Computed values

When Fe$_6$CoPt (Amm2, orthorhombic) is calculated with PW91, the net magnetic moment μ is 2.3 Bohr magnetons per atom.
We ran GGA-PBEsol on Al$_4$NP$_2$As (Amm2, orthorhombic) (under 8 GPa pressure) and found that its mean atomic volume is 17 Å³ per atom.
When PbGeO$_3$ (lead metagermanate) (Cmcm, orthorhombic) is calculated with PBE+D3 (remark: doubtful: it includes the strain energy of another functional's geometry), the enthalpy of formation is -1.4 eV atom⁻¹.
We ran GGA-PBEsol on ordered BaHf$_{0.5}$Zr$_{0.5}$O$_3$ (P4/mmm, tetragonal) (under 6 GPa pressure) and found that its mean atomic volume is 14 Å³ per atom.
We ran DFT-LDA on ordered Sc$_{0.5}$Ga$_{0.5}$N (P$\bar{4}$m2, tetragonal) and found that its mean atomic volume is 13 Å³ per atom.
We ran r²SCAN on rutile magnesium difluoride (P4$_2$/mnm, tetragonal) (biaxially strained by +1% in the (001) plane) and found that its calculated band-gap energy is 7.7 eV. Experimentally, unstrained MgF2 (P42/mnm) has a band gap of 12.4 eV (reflectance).
When InPbNH₂ (P-6m2) (at the lattice parameters of CaInNH₂) is calculated with TPSS, the calculated band-gap energy is 0.0 eV.
We ran GGA-PBE on RuIrSi4 (P4/mmm) and found that its enthalpy of formation is -0.4 eV atom⁻¹.